Relaxed structures from a DFT study of Ta on Si's site in Si2CN4 (Aea2)

They can include metastable forms and reference structures, such as a clean host or a free molecule. Learned potentials proposed many of the starting structures, and made any amorphous part.

A periodic cell (C12N48Si23Ta, charge -3, net moment 2 μB), relaxed in HSE06 with forces of up to 0.17 eV/Å left:
84
Lattice="10.9346 0 0 5.4673 -6.963 -7.2743 5.4673 6.963 -7.2743" pbc="T T T"
C 16.369 0.044 -14.32
N 19.332 -1.166 -12.022
C 19.118 0.009 -11.979
N 13.398 1.2 -11.855
N 18.885 1.178 -11.89
N 13.785 -1.173 -11.777
C 13.594 0.017 -11.846
Si 7.849 -4.223 -9.793
Si 13.158 -4.181 -9.688
Si 15.964 -2.901 -9.696
Si 10.441 -2.776 -9.738
Si 16.991 2.791 -9.7
Si 11.43 2.893 -9.718
Si 14.225 4.103 -9.676
Si 8.733 4.315 -9.707
N 10.831 -1.137 -9.488
C 16.512 -0.061 -9.468
C 10.956 0.053 -9.522
N 16.763 1.115 -9.477
N 11.086 1.244 -9.505
N 16.263 -1.234 -9.419
N 17.22 -3.886 -9.142
N 8.94 -3.097 -8.977
N 11.673 -3.712 -8.937
N 14.44 -3.287 -8.915
N 12.949 3.209 -8.944
N 7.499 3.301 -8.912
N 15.698 3.615 -8.927
N 10.219 3.795 -8.908
Si 11.469 -4.097 -7.275
Si 8.754 -2.809 -7.298
Si 14.167 -2.762 -7.272
N 13.526 -1.186 -7.299
Si 7.689 2.809 -7.268
Si 13.091 2.834 -7.275
Si 10.358 4.185 -7.258
N 15.73 -6.184 -7.17
Ta 5.737 -4.405 -7.243
C 13.485 0.003 -7.18
N 8.297 1.234 -7.156
Si 15.933 3.913 -7.242
C 8.342 0.034 -7.108
C 16.087 6.605 -7.068
N 11.069 -5.731 -7.042
N 8.43 -1.155 -7.029
N 13.41 1.192 -7.043
N 10.751 5.818 -6.984
N 5.547 5.467 -6.92
N 14.373 3.716 -6.553
N 7.608 -3.762 -6.532
N 12.978 -3.773 -6.517
N 10.288 -3.111 -6.52
N 6.148 2.877 -6.483
N 11.594 3.227 -6.523
N 8.843 3.84 -6.491
N 15.609 -2.894 -6.411
Si 7.625 -4.085 -4.888
Si 14.256 4.155 -4.896
Si 13.141 -4.131 -4.84
Si 10.398 -2.799 -4.834
Si 11.489 2.866 -4.839
Si 8.688 4.154 -4.809
Si 4.873 -2.608 -4.738
Si 5.933 2.611 -4.74
N 10.762 -1.161 -4.553
C 10.95 0.026 -4.603
N 11.124 1.212 -4.62
N 5.177 -1.071 -4.276
N 13.018 3.239 -4.179
N 4.841 3.885 -4.15
N 11.613 -3.781 -4.098
N 6.138 -3.674 -4.101
N 8.897 -3.192 -4.076
N 5.375 1.213 -4.15
N 7.514 3.115 -4.086
N 10.234 3.806 -4.112
N 3.397 -3.243 -4.047
C 4.794 0.084 -3.829
C 3.534 0.106 -2.795
N 3.056 1.267 -2.481
N 3.059 -1.026 -2.323
C 8.236 -0.039 -2.155
N 7.977 1.129 -2.155
N 8.507 -1.208 -2.095

A periodic cell (C12N48Si23Ta, charge -4, net moment 1 μB), relaxed in HSE06 with forces of up to 0.13 eV/Å left:
84
Lattice="10.9346 0 0 5.4673 -6.963 -7.2743 5.4673 6.963 -7.2743" pbc="T T T"
C 16.4 0.046 -14.312
C 20.881 -0.215 -13.458
C 19.697 -0.056 -12.402
N 19.282 1.135 -12.063
N 13.827 -1.159 -11.892
N 19.216 -1.186 -11.94
C 13.675 0.032 -11.867
N 13.516 1.217 -11.78
Si 7.687 -4.162 -9.753
Si 13.187 -4.209 -9.703
Si 10.428 -2.815 -9.723
Si 15.876 -2.756 -9.748
Si 11.483 2.873 -9.72
Si 16.99 2.881 -9.703
Si 14.239 4.248 -9.653
Si 8.745 4.29 -9.704
N 10.776 -1.15 -9.501
N 16.159 -1.098 -9.493
C 10.905 0.043 -9.528
C 16.385 0.077 -9.477
N 11.039 1.238 -9.504
N 16.578 1.259 -9.39
N 17.097 -3.715 -9.133
N 11.67 -3.736 -8.961
N 8.932 -3.2 -8.956
N 14.387 -3.169 -8.989
N 7.574 3.21 -8.965
N 13.018 3.153 -8.983
N 10.283 3.858 -8.961
N 15.786 3.865 -8.93
Ta 6.029 -4.719 -7.384
Si 11.54 -4.115 -7.29
Si 14.287 -2.882 -7.285
Si 8.797 -2.845 -7.27
Si 13.094 2.726 -7.319
Si 7.707 2.838 -7.302
Si 10.426 4.197 -7.287
N 13.186 1.047 -7.163
Si 15.839 4.114 -7.208
N 8.433 -1.181 -7.067
N 13.848 -1.247 -7.061
C 13.536 -0.099 -7.128
C 8.265 0.005 -7.09
N 8.104 1.196 -7.073
N 11.057 -5.726 -7.036
N 10.778 5.82 -6.978
N 15.945 -6.138 -6.766
N 7.667 -3.805 -6.462
N 13.034 -3.793 -6.535
N 15.769 -3.155 -6.525
N 10.345 -3.117 -6.532
N 6.207 3.164 -6.538
N 11.619 3.202 -6.547
N 14.383 3.466 -6.543
N 8.912 3.808 -6.545
N 4.89 5.545 -6.397
Si 14.271 4.202 -4.96
Si 13.3 -4.282 -4.873
Si 4.964 -2.813 -4.883
Si 6.045 2.825 -4.856
Si 11.52 2.861 -4.853
Si 8.748 4.17 -4.875
Si 7.761 -4.078 -4.81
Si 10.518 -2.816 -4.841
N 5.317 -1.173 -4.575
N 10.897 -1.17 -4.598
C 5.508 0.006 -4.61
C 10.985 0.028 -4.618
N 5.697 1.191 -4.617
N 11.073 1.226 -4.619
N 13.072 3.134 -4.168
N 10.278 3.862 -4.162
N 11.725 -3.821 -4.118
N 6.224 -3.72 -4.102
N 3.467 -3.157 -4.084
N 9.003 -3.152 -4.06
N 7.559 3.192 -4.116
N 4.813 3.745 -4.096
C 8.221 0.002 -2.529
C 2.724 0.11 -2.335
N 8.01 1.17 -2.063
N 8.347 -1.16 -2.009
N 2.852 -1.107 -2
N 2.258 1.209 -1.826

A periodic cell (C12N48Si23Ta, atomic moments summing to 0.7 μB), relaxed in r2SCAN with forces of up to 0.22 eV/Å left:
84
Lattice="10.9346 0 0 5.4673 -6.963 -7.2743 5.4673 6.963 -7.2743" pbc="T T T"
C 21.569 -0.192 -14.296
C 16.427 0.024 -14.347
N 19.309 -1.182 -11.915
C 13.677 0.047 -11.88
C 19.152 0.014 -11.914
N 13.382 1.217 -11.885
N 18.993 1.207 -11.855
N 13.968 -1.123 -11.819
Si 7.779 -4.208 -9.795
Si 13.178 -4.133 -9.714
Si 15.947 -2.891 -9.727
Si 10.439 -2.79 -9.731
Si 16.936 2.733 -9.717
Si 11.453 2.861 -9.727
Si 14.233 4.152 -9.703
Si 8.677 4.116 -9.648
N 10.755 -1.155 -9.479
C 16.466 -0.096 -9.459
C 10.938 0.035 -9.505
N 16.555 1.105 -9.482
N 11.118 1.227 -9.478
N 16.381 -1.299 -9.374
N 17.159 -3.959 -9.137
N 11.674 -3.73 -8.962
N 8.932 -3.197 -8.991
N 12.963 3.236 -8.979
N 15.722 3.688 -8.963
N 10.225 3.795 -8.953
N 14.443 -3.246 -8.922
N 7.506 3.08 -8.935
Si 11.493 -4.118 -7.291
Si 8.781 -2.809 -7.318
Si 14.125 -2.704 -7.298
N 13.492 -1.147 -7.309
Si 7.696 2.781 -7.251
Si 13.128 2.865 -7.308
Si 15.909 4.03 -7.296
Si 10.398 4.174 -7.286
Ta 5.788 -4.236 -7.239
C 13.519 0.054 -7.191
N 11.127 -5.745 -7.053
N 8.426 -1.179 -7.109
N 15.829 -5.974 -7.019
C 8.3 0.014 -7.038
N 13.529 1.248 -7.038
N 5.483 5.607 -6.993
N 10.796 5.794 -7.04
N 8.187 1.209 -6.91
N 11.619 3.201 -6.551
N 14.372 3.799 -6.571
N 12.993 -3.753 -6.523
N 7.577 -3.733 -6.533
N 10.282 -3.155 -6.543
N 6.161 3.052 -6.527
N 8.872 3.841 -6.545
N 15.591 -2.838 -6.42
Si 7.656 -4.093 -4.865
Si 13.133 -4.137 -4.852
Si 10.413 -2.823 -4.857
Si 11.505 2.817 -4.878
Si 8.777 4.202 -4.865
Si 14.242 4.163 -4.901
Si 6.05 2.839 -4.834
Si 4.852 -2.676 -4.739
N 10.807 -1.203 -4.579
C 10.978 -0.009 -4.628
N 11.152 1.183 -4.622
N 5.73 1.229 -4.468
C 5.445 0.068 -4.395
N 5.162 -1.098 -4.247
N 13.056 3.153 -4.183
N 11.605 -3.827 -4.11
N 6.12 -3.706 -4.136
N 8.891 -3.16 -4.104
N 7.555 3.255 -4.102
N 4.82 3.82 -4.135
N 10.282 3.784 -4.136
N 3.36 -3.158 -4.046
N 2.785 1.151 -2.27
C 2.773 -0.053 -2.18
C 8.261 0.008 -2.205
N 8.016 1.185 -2.249
N 8.508 -1.171 -2.113
N 2.761 -1.251 -2.028

A periodic cell (C12N48Si23Ta, atomic moments summing to 0.7 μB), relaxed in r2SCAN with forces of up to 0.36 eV/Å left:
84
Lattice="10.9346 0 0 5.4673 -6.963 -7.2743 5.4673 6.963 -7.2743" pbc="T T T"
C 16.402 0.031 -14.35
N 19.342 -1.185 -11.922
C 13.669 0.049 -11.871
C 19.154 0.006 -11.913
N 13.461 1.236 -11.851
N 13.869 -1.14 -11.828
N 18.965 1.194 -11.843
Si 7.757 -4.182 -9.779
Si 13.178 -4.136 -9.711
Si 15.921 -2.854 -9.735
Si 10.441 -2.796 -9.732
Si 11.461 2.846 -9.732
Si 16.953 2.761 -9.722
Si 8.701 4.126 -9.662
Si 14.234 4.157 -9.7
N 10.784 -1.166 -9.492
C 16.47 -0.065 -9.455
C 10.941 0.027 -9.515
N 16.613 1.129 -9.475
N 11.094 1.222 -9.478
N 16.332 -1.26 -9.368
N 17.137 -3.907 -9.133
N 11.67 -3.741 -8.965
N 8.929 -3.184 -8.988
N 12.971 3.224 -8.987
N 15.725 3.692 -8.965
N 10.244 3.797 -8.962
N 14.429 -3.223 -8.925
N 7.512 3.127 -8.936
Si 11.496 -4.121 -7.292
Si 8.79 -2.804 -7.31
Si 14.128 -2.719 -7.29
Si 7.707 2.786 -7.263
Si 13.113 2.86 -7.313
Si 15.901 4.002 -7.289
Si 10.392 4.178 -7.291
Ta 5.805 -4.302 -7.248
N 13.523 -1.157 -7.233
C 13.51 0.045 -7.165
N 15.783 -6.024 -7.085
N 8.427 -1.18 -7.082
C 8.311 0.015 -7.059
N 13.472 1.24 -7.052
N 11.097 -5.739 -7.046
N 8.214 1.212 -6.973
N 5.481 5.575 -6.953
N 10.77 5.801 -7.047
C 16.077 6.729 -7.035
N 14.364 3.771 -6.565
N 13.002 -3.779 -6.528
N 7.593 -3.746 -6.532
N 10.299 -3.142 -6.545
N 6.166 3.027 -6.53
N 11.616 3.22 -6.549
N 8.868 3.848 -6.545
N 15.606 -2.889 -6.437
Si 7.684 -4.09 -4.86
Si 13.138 -4.146 -4.855
Si 10.424 -2.799 -4.861
Si 11.496 2.839 -4.877
Si 8.759 4.201 -4.865
Si 14.244 4.153 -4.899
Si 4.87 -2.707 -4.759
Si 6.049 2.82 -4.831
N 10.817 -1.179 -4.584
C 10.971 0.017 -4.625
N 11.126 1.213 -4.603
C 5.463 0.048 -4.402
N 5.707 1.223 -4.419
N 5.217 -1.129 -4.3
N 13.049 3.156 -4.174
N 11.617 -3.804 -4.115
N 6.132 -3.733 -4.146
N 3.376 -3.169 -4.057
N 8.904 -3.136 -4.104
N 7.56 3.223 -4.105
N 4.82 3.808 -4.135
N 10.277 3.819 -4.145
C 2.774 -0.028 -2.18
C 8.257 0.008 -2.187
N 2.718 1.176 -2.2
N 8.037 1.191 -2.216
N 2.824 -1.227 -2.087
N 8.481 -1.174 -2.1
